Formula, Space group, System, Theory, Remark, Result, observed
Mg3Zn2Se2Te3, Imm2, -, HSE06, -, calculated lowest direct bandgap 2.611 eV, -
Mg2Zn4Se5Te, Cm, "+2% biaxial strain in the (100) plane, other dimensions held", PBEsol, -, CBM effective mass 0.11 m₀, -
RbInMo2O8 (rubidium indium molybdate), P-3m1, -, PBEsol, -, mean atomic volume 18.6 Å3/atom, volume 18.62 Å³/atom (diffraction)
Ru7Ni, Fm-3m, -, r2SCAN, -, longitudinal acoustic velocity (polycrystalline average) 6.864 km s⁻¹; S-wave velocity of the polycrystalline material 3.920 km s⁻¹; Debye characteristic temperature from elastic data 547.6 K, -
CoPt3Ni2Si3, Imm2, +1% uniaxial strain along [001], HISS, -, N(E) within ~0.2 eV of E_F 0.363 states/eV per atom, -
Ta7Ge, Pm-3, -, r2SCAN, -, N(E) within ~0.2 eV of E_F 0.680 states/eV per atom; G_H 94.93 GPa; modulus of elasticity (Hill average) 245.7 GPa; C11 339.0 GPa; C12 128.5 GPa; C44 88.59 GPa, -
Cr6InP, Pm-3, -, SevenNet-l3i5 (machine-learned potential), -, lowest Γ-point phonon frequency excluding acoustic modes (imaginary reported as negative) 166.6 cm^-1, -
RhCo4, I4/m, -, PET-OMat-S (machine-learned potential), -, bulk elastic modulus 142 GPa, -
Ba2SrIrO6, Fm-3m, -, LDA, -, N(E) within ~0.2 eV of E_F 0.541 states/eV per atom; spin polarization near the Fermi level 26.76 %; maximum spin magnetic moment on a single atom 1.170 μB, -
MnRuZn4, Immm, -, HSE12, not the ground state, mean atomic volume 14.2 Å3/atom, -
Nb4Ta3Mo2, P-3m1, at 8 GPa, PBEsol, doubtful, N(E) within ~0.2 eV of E_F 0.934 states/eV per atom, -
alpha-O, C2/m, -4.5% biaxial strain in the (100) plane, LDA, -, net spin moment 1.00 μB per atom, -
Sc3CoPt2, P4/mmm, +0.75% biaxial strain in the (001) plane, SCAN, -, N(E) within ~0.2 eV of E_F 0.378 states/eV per atom, -
MoVSSe3, P3m1, -, LDA (VWN), -, N(E) within ~0.2 eV of E_F 0.578 states/eV per atom, -
NiCo2HfO6, R3, "+2.4% biaxial strain in the (0001) plane, other dimensions held", PBEsol, doubtful, net spin moment 0.20 μB per atom, -
LuV4Cu3O12, Im-3, -, PBEsol, -, N(E) within ~0.4 eV of E_F 0.386 states/eV per atom; spin polarization near the Fermi level 15.89 %; maximum spin magnetic moment on a single atom 0.196 μB, -
C4H4N8, P21/c, at 2 GPa, TASK, -, CBM effective mass 1.51 m₀, -
Pb6SiO8, F-43m, -, PBEsol, -, ΔH_f -1.50 eV per atom, -
TaRuCoPt, Pmmm, -, r2SCAN, -, mean atomic volume 14.0 Å3/atom, -
Ag3AsS4 (silver thioarsenate), Pmn21, +1% biaxial strain in the (100) plane, HSE06, -, unit-cell edge length a 7.821 Å; cell length b 7.060 Å; unit cell dimension c 6.722 Å; ρ 4.714 g/cc; avg. NN distance r_NN 2.325 Å; smallest first-neighbour distance of silver 2.553 Å, "Ag3AsS4 (Pmn21): a = 7.801, b = 6.973, c = 6.567 Å (diffraction, on the paper's own axes)"
H4CuO2Cl2, Pmna, at 2.5 GPa, rev-vdW-DF2, -, mean atomic volume 11.1 Å3/atom, "H4CuO2Cl2 (Pmna) at ambient pressure: volume 12.24 Å³/atom (100 K, diffraction)"
Ca4Au2O, P21/m, -, MACE-MPA-0 (machine-learned potential), -, G_H 7.36 GPa; modulus of elasticity (Hill average) 20.58 GPa; Poisson's ratio (Voigt–Reuss–Hill average) 0.398; longitudinal acoustic velocity (polycrystalline average) 2.934 km s⁻¹; S-wave velocity of the polycrystalline material 1.206 km s⁻¹; Debye characteristic temperature from elastic data 135.9 K, -
V2CS, P63/mmc, -, HSE06, -, lowest Γ-point phonon frequency excluding acoustic modes (imaginary reported as negative) 122.0 cm^-1, -
HfS3 (hafnium trisulfide), P21/m, -1.5% uniaxial strain along [100], HSE06+D3, -, unit-cell edge length a 5.002 Å; cell length b 3.584 Å; unit cell dimension c 9.142 Å; ρ 5.604 g/cc; avg. NN distance r_NN 2.314 Å; smallest first-neighbour distance of sulfur 2.055 Å, "HfS3 (monoclinic ZrSe3-type, P21/m): a = 5.114, b = 3.608, c = 8.974 Å (powder XRD, on the paper's own axes); unstrained HfS3 (P21/m): density 5.7 g/cm³"
Hg3BeSTe3, R3m, -, PBEsol, -, calculated bandgap energy 0.00 eV, -
CBr3F (tribromofluoromethane), Pnma, at 4.5 GPa, PET-OMAD-S+D3(BJ) (machine-learned potential), without LO-TO splitting, maximum zone-center phonon frequency (no LO-TO splitting) 1037 cm^-1, -
C9H9ClN2O2, P-1, "+2.4% biaxial strain in the (001) plane, other dimensions held", HSE06+D3(BJ), doubtful: the cell isn't fully relaxed, CBM effective mass 3.05 m₀, -
MnRu5Sn6, C2/m, -, SevenNet-l3i5 (machine-learned potential), -, bulk elastic modulus 125 GPa, -
HfRu4Zn2Ge, P4/mmm, -, HSE06, without LO-TO splitting, maximum zone-center phonon frequency (no LO-TO splitting) 259 cm^-1, -
Fr2AgF6, Fm-3m, -, mBEEF, doubtful: it includes the strain energy of another functional's geometry, ΔH_f -1.98 eV per atom, -
C8H16N2O8S2, P-1, -1.5% uniaxial strain along [001], r2SCAN+D3(BJ), -, mean atomic volume 8.8 Å3/atom, "unstrained C8H16N2O8S2 (P-1): volume 9.32 Å³/atom (295 K, diffraction)"
MoAu3, R-3m, -, EAM (force field), -, C44 23.56 GPa; Poisson's ratio (Voigt–Reuss–Hill average) 0.409; longitudinal acoustic velocity (polycrystalline average) 3.371 km s⁻¹; S-wave velocity of the polycrystalline material 1.321 km s⁻¹; Debye characteristic temperature from elastic data 173.2 K, -